At the r²SCAN level, orthorhombic Pt3B2 [Imma, #74] shows an atomic volume of 12.7 A^3/atom.

At the PET-MAD-S 1.6 (machine-learned potential) level, tetragonal La3O4At [P4/mmm, #123] shows a minimum optical phonon frequency ω_min at the Γ point (imaginary modes negative) of 40.32 cm-1.

At the PBEsol level, orthorhombic Ba3Ga2Ge2 [Immm, #71] (-2.4% biaxial strain in the (001) plane) shows an atomic volume of 29.4 A^3/atom.

At the GW (G0W0 from r²SCAN) level, orthorhombic MgHg2Zn3Se6 [Pmm2, #25] shows an onset of the high-absorption region (α ≥ 10/μm) of 2.782 eV, a power reflection coefficient at 589 nm of 23.57 %, a n(589 nm) of 2.838, an absorption index k at 589 nm of 0.348, a n(193 nm) of 2.509 and an absorption index k at 193 nm of 1.859.

At the rVV10 level, orthorhombic CSe2 [Cmce, #64] (at 6 GPa) shows a calculated lowest direct band-gap energy E_dir of 0.884 eV.

According to MACE-MPA-0 (machine-learned potential), NiTi [P-3] (-0.5% uniaxial strain along [0001]) has an atomic volume of 13.6 A^3/atom. In the lab, unstrained NiTi (P-3) shows a volume of 13.66 Å³/atom (diffraction).

According to r²SCAN-L, trigonal VSnS2Se2 [P-3m1, #164] (remark: doubtful: it includes the strain energy of another functional's geometry) has a ΔH_f of -0.62 eV atom⁻¹.

According to r²SCAN, orthorhombic YTaN2O [Ima2, #46] has a hole conductivity effective mass (directional harmonic mean) of 1.481 m_e, a G_H of 103.5 GPa, a Hill-averaged Young's modulus of 268.3 GPa, a total-energy difference E − E_P21/c of 41.81 meV per atom and a Poisson's ratio (Hill) of 0.296.

At the r²SCAN+D3(BJ) level, SbS3 [Cmcm] shows a DOS within ~0.2 eV of E_F of 0.523 states/eV per atom.

At the PET-OMat-S (machine-learned potential) level, monoclinic Ca2SnN2 [C2/m, #12] shows a minimum optical phonon frequency ω_min at the Γ point (imaginary modes negative) of -48.59 cm-1.

According to GW (G0W0 from PBE), cubic LaAlO3 [Pm-3m] (+2% biaxial strain in the (001) plane, other dimensions held) has a calculated lowest direct band-gap energy E_dir of 4.749 eV. Experimentally, unstrained LaAlO3 (R-3c) has a band gap of 5.6 eV (single crystal, optical measurement).

At the r²SCAN level, tetragonal TaMoRu3Co3 [P-4m2, #115] (+1.5% shear strain between [100] and [001]) shows a DOS within ~0.2 eV of E_F of 0.845 states/eV per atom, a strain energy of 1.759 meV per atom and a shear stress τ of 2.867 GPa.

According to r²SCAN, tetragonal PtAg3 [I4/mmm, #139] has a DOS within ~0.2 eV of E_F of 0.268 states/eV per atom, an average Fermi velocity of 10.09 10⁵ m/s, a G_H of 38.57 GPa, a Hill-averaged Young's modulus of 105.7 GPa, an elastic stiffness c11 of 167.1 GPa and an elastic stiffness c12 of 115.0 GPa.

At the LDA level, Bi2Te3 [P-3m1] (-2% biaxial strain in the (0001) plane) shows a hole conductivity effective mass (directional harmonic mean) of 0.446 m_e. Measurements on unstrained Bi2Te3 (R-3m) find a hole mass of 0.21 m_e (300 K).

According to HSE06, monoclinic Y4AsP2Sb [P2/m, #10] has a calculated band gap E_g of 0.00 eV.

At the r²SCANh level, tetragonal MgPbP2 [I-42d, #122] (+1.6% uniaxial strain along [001]) shows an onset of the high-absorption region (α ≥ 10/μm) of 1.929 eV, a power reflection coefficient at 589 nm of 41.28 %, a n(589 nm) of 4.329, an absorption index k at 589 nm of 1.044, a n(193 nm) of 1.674 and an absorption index k at 193 nm of 2.382.